PBEsol gives Mn2YBiO6 (space group R3, #146) a volume per atom of 12 Å3/atom.

HSE03 gives SrNi2SiGe (space group Fmm2, #42) a volume per atom of 17 Å3/atom.

PET-MAD-S 1.6 (machine-learned potential) gives K2HgSiSe4 (space group I-42m, #121) (+1.2% uniaxial strain along [001]) a volume per atom of 28 Å3/atom.

PET-OMat-S+D3(BJ) (machine-learned potential) gives Au3NbSe2STe (space group Cm, #8) a volume per atom of 27 Å3/atom.

PET-OMat-S (machine-learned potential) predicts that Pd4Se (space group P-421c) (-3% biaxial strain in the (001) plane) has a volume per atom of 16 Å3/atom.

r2SCAN gives Zr3Ti3Ge2As (space group P-62m, #189) a volume per atom of 18 Å3/atom.

r2SCAN gives wurtzite CdSe (+1% biaxial strain in the (10-10) plane) a volume per atom of 29 Å3/atom. As measured, unstrained CdSe (P63mc) has a volume of 28.05 Å³/atom (diffraction).

PBEsol gives Cu2HgSnSe3Te (space group Cm, #8) (-1% biaxial strain in the (010) plane) a volume per atom of 25 Å3/atom.

PBEsol predicts that hexagonal CrSi2 (+3% uniaxial strain along [11-20]) has a volume per atom of 12 Å3/atom. In the lab, unstrained CrSi2 (P6422) shows a volume of 12.02 Å³/atom (diffraction).

LDA gives ZrSn2S3Se3 (space group P3m1, #156) a volume per atom of 23 Å3/atom.

PBEsol gives RbAgGaF5 (space group Pmmm) a volume per atom of 16 Å3/atom.

vdW-DF-C09 gives ordered Ga0.5Al0.5N (space group Pmmn, #59) (-3% biaxial strain in the (100) plane) a volume per atom of 9 Å3/atom.

HSE06 gives ScTiNi4Al2 (space group P4/mmm, #123) a volume per atom of 13 Å3/atom.

MACE-MPA-0 (machine-learned potential) predicts that Mn2Co3Al (space group Cmmm, #65) has a volume per atom of 12 Å3/atom.

r²SCAN+D3(BJ)-ATM predicts that Ca2Pt3Au3Al4 (space group Cmmm) has a volume per atom of 18 Å3/atom.

PBEsol predicts that CaInBi2 (space group C2/m, #12) has a volume per atom of 28 Å3/atom.

rev-vdW-DF2 predicts that SrMg3Cd2 (space group P6/mmm) has a volume per atom of 26 Å3/atom.

MACE-MPA-0+D3(BJ) (machine-learned potential) gives SrH2PbO2Br2 (space group Cm, #8) a volume per atom of 19 Å3/atom.

HSE06 gives TaNi5 (space group P-62m, #189) a volume per atom of 11 Å3/atom.

PBEsol gives BaHfN2 (space group P4/nmm, #129) a volume per atom of 17 Å3/atom.

vdW-DF3-opt1 gives NbV2C2 (space group R-3m, #166) a volume per atom of 11 Å3/atom.

r2SCAN predicts that Ba2ZrMnO6 (space group Fm-3m, #225) (remark: not the ground state) has a volume per atom of 13 Å3/atom.

MS-B86bl gives Mg4RhAg (space group P4/mmm, #123) (at 4.5 GPa) a volume per atom of 17 Å3/atom.

r2SCAN gives ordered PtAl0.75Ga0.25 (space group Im-3m, #229) a volume per atom of 14 Å3/atom.

r²SCAN+D3(BJ) gives Cd4Br3Cl5 (space group Pm) a volume per atom of 26 Å3/atom.

HSE06 predicts that CsPbCO3F (space group P-6m2, #187) has a volume per atom of 18 Å3/atom. Measurements on it find a volume of 18.35 Å³/atom (293 K, diffraction).

MS1 gives La3CSn (space group Pm-3m, #221) a volume per atom of 28 Å3/atom.

OFR2 gives WC-type TaC (space group P-6m2, #187) a volume per atom of 11 Å3/atom. Experiment gives TaC (Fm-3m) a volume of 11.04 Å³/atom (diffraction).

MACE-MPA-0 (machine-learned potential) gives Y3CoAl3Sn2 (space group P-62m, #189) a volume per atom of 22 Å3/atom.

r²SCAN+rVV10 gives NiPtAl2 (space group P4/mmm, #123) (+0.8% uniaxial strain along [001]) a volume per atom of 13 Å3/atom.

PBEsol gives CdTe (space group C2) a volume per atom of 30 Å3/atom. When CdTe (F-43m) is measured, the volume is 34.01 Å³/atom (diffraction).

HSE06 predicts that Pb4SbBiO (space group I4mm, #107) has a volume per atom of 29 Å3/atom.